V₃Te₂ in I4/mmm | r²SCAN | computed band gap 0.00 eV
ZnAg₂SiTe₄ in I4̄ | DD-r2SCANH with spin-orbit coupling | computed band gap 1.48 eV
NiAsO₄ in I4₁md | r2SCANh | computed band gap 1.09 eV
ZnHgO₂ in R3̄m | r2SCANh | computed band gap 2.01 eV
La5Bi3 in P63/mcm | r²SCAN | computed band gap 0.00 eV
Ca₂PF in R3̄m | HSE06 | computed band gap 1.96 eV
ZnMg₂SeS₂ in Cmc2₁ | G0W0 with spin-orbit coupling | computed band gap 4.50 eV
CdK₄As₂ in R3̄m | HSE06+D3 | computed band gap 1.36 eV
IrAsSe in P2₁3 | HSE06 | computed band gap 2.10 eV
AgSb7Te16F48 in P1 | HSE06 | computed band gap 0.99 eV
Ga₄GeSb₂Te in I4̄ | r²SCAN | computed band gap 0.55 eV
ScNbO4 in C2/c | r²SCAN | computed band gap 3.78 eV; vs experiment: ScNbO4 (monoclinic wolframite-type, P2/c): band gap 4.8 eV (powder, UV-vis diffuse reflectance)